| Compound | Symmetry | Method | Volume [Å3/atom] | experimental value |
|---|---|---|---|---|
| Fr₃(HSeO₄)(SeO₄) | Cm | r2SCAN meta-GGA | 21 | - |
| FrTaN2 | I-42d | r2SCAN meta-GGA | 22 | - |
| K2RaAm2O7 | I4/mmm | r2SCAN meta-GGA | 17 | - |
| Cu₁₁Mn₁₃O₃₂ | C2/m | r2SCAN+U | 10 | - |
| Na₂Mg(H₂P₂O₇)₂·4H₂O | P2₁/m | r2SCAN+rVV10 | 10 | volume = 10.46 Å³/atom (diffraction) |
| SrMg₆Ni₆ | Immm | r2SCAN meta-GGA | 16 | - |
| Y₃Rh₂IrSn₃ | P-62m | r2SCAN meta-GGA | 21 | - |
| C₂₂H₁₂S₂ | P2₁ | r2SCAN+rVV10 | 10 | volume = 10.66 Å³/atom (293 K, diffraction) |
| GaC₄N₂H₄I₃ | P-1 | r2SCAN+rVV10 | 19 | volume = 19.56 Å³/atom (123 K, diffraction) |
| BiMgTaO₅ | Pbca | r2SCAN meta-GGA | 13 | - |
| Ba₂Pt | P4₂/mnm | r2SCAN meta-GGA | 44 | - |
| PuHCl₆ | C2/c | r2SCAN+rVV10 | 28 | - |